Compound  Symmetry  System  experiment  Method  Result
tetragonal ZnIr2B2  I4/mmm, #139  -  a = 2.963, c = 12.621 Å (diffraction)  DFT (PBE)  cell parameter a 2.988 Å; unit cell dimension c 12.73 Å; density 13.78 g cm⁻³; mean nearest-neighbour distance 2.241 Å
Ge$_{6}$PbSi  Amm2, orthorhombic  -1.6% uniaxial deformation along [010]  -  DFT (PBE)  cell parameter a 4.155 Å; cell length b 8.198 Å; unit cell dimension c 11.90 Å; density 5.496 g cm⁻³; mean nearest-neighbour distance 2.514 Å; smallest first-neighbour distance of silicon 2.509 Å
ordered Ga$_{0.5}$Al$_{0.5}$N  P3m1, trigonal  P3m1 ordering, 25% unlike pairs  -  DFT (PBE)  cell parameter a 3.173 Å; unit cell dimension c 10.28 Å; density 4.624 g cm⁻³; mean nearest-neighbour distance 1.925 Å
C16 NiZr$_{2}$  -  -  a = 6.47, c = 5.24 Å (CuAl2 type, X-ray diffraction), density = 7.234 g/cm³ (single crystal, 293 K)  DFT (PBE)  cell parameter a 6.503 Å; unit cell dimension c 5.235 Å; density 7.235 g cm⁻³; mean nearest-neighbour distance 2.715 Å; smallest first-neighbour distance of zirconium 2.763 Å; longest Zr bond length in the first coordination shell 3.442 Å
zircon-type lutetium orthovanadate  -  -  a = 7.026, c = 6.231 Å (zircon), density = 6.266 g/cm³ (zircon-type, single crystal, 296 K, X-ray density, single-crystal X-ray diffraction)  DFT (PBEsol)  cell parameter a 6.966 Å; unit cell dimension c 6.157 Å; density 6.446 g cm⁻³; mean nearest-neighbour distance 1.793 Å
ferroelectric lithium niobate  -  -0.5% uniaxial deformation along [1-100]  unstrained LiNbO3 (R3c): a = 5.147, c = 13.856 Å (298 K, stoichiometric composition, X-ray diffraction), density = 4.64 g/cm³ (298 K)  DFT (PBE)  cell parameter a 5.168 Å; unit cell dimension c 14.02 Å; density 4.529 g cm⁻³; mean nearest-neighbour distance 1.921 Å; smallest first-neighbour distance of oxygen 1.882 Å; longest O bond length in the first coordination shell 2.274 Å
iron monoantimonide (FeSb)  P6$_{3}$/mmc, hexagonal  spin polarization neglected  FeSb (NiAs type, P63/mmc): a = 4.06, c = 5.13 Å (composition may deviate from nominal); FeSb (hexagonal, P63/mmc): density = 8.05 g/cm³ (X-ray diffraction)  DFT (PBE)  cell parameter a 3.964 Å; unit cell dimension c 5.026 Å; density 8.626 g cm⁻³; mean nearest-neighbour distance 2.562 Å
TiTa$_{2}$NbC$_{4}$ (titanium tantalum niobium carbide)  P2/m, monoclinic  +1.6% uniaxial deformation along [010]  -  DFT (PBE)  cell parameter a 5.429 Å; cell length b 3.196 Å; unit cell dimension c 5.435 Å; density 10.30 g cm⁻³; mean nearest-neighbour distance 2.216 Å; smallest first-neighbour distance of carbon 2.208 Å
Ge$_{3}$Si$_{2}$Sn  P3m1, trigonal  -1% uniaxial deformation along [0001]  -  DFT (PBEsol)  cell parameter a 4.063 Å; unit cell dimension c 9.869 Å; density 4.623 g cm⁻³; mean nearest-neighbour distance 2.428 Å; smallest first-neighbour distance of tin 2.551 Å; longest Sn bond length in the first coordination shell 2.622 Å
AlYO$_{3}$ (aluminum yttrium oxide)  P3m1, trigonal  at p = 4.5 GPa  AlYO3 (Pnma) at ambient pressure: density = 5.37 g/cm³ (298 K, Ce-activated)  r2SCAN meta-GGA  cell parameter a 3.295 Å; unit cell dimension c 6.155 Å; density 4.704 g cm⁻³; mean nearest-neighbour distance 1.956 Å; mean bond length between the Y site and its 6 nearest neighbours 2.220 Å
Ge$_{4}$SSe$_{2}$Te  Pm, monoclinic  +2.4% uniaxial deformation along [100]  -  rev-vdW-DF2  cell parameter a 4.557 Å; cell length b 3.886 Å; unit cell dimension c 11.00 Å; density 5.183 g cm⁻³; mean nearest-neighbour distance 2.559 Å; smallest first-neighbour distance of germanium 2.417 Å
S$_{2}$Se$_{2}$SnV  P3m1, trigonal  ε$_{biax}$ = -0.8% in the (0001) plane  -  r2SCAN+D3(BJ)  cell parameter a 3.546 Å; unit cell dimension c 11.98 Å; density 4.984 g cm⁻³; mean nearest-neighbour distance 2.511 Å; smallest first-neighbour distance of vanadium 2.390 Å; longest V bond length in the first coordination shell 2.564 Å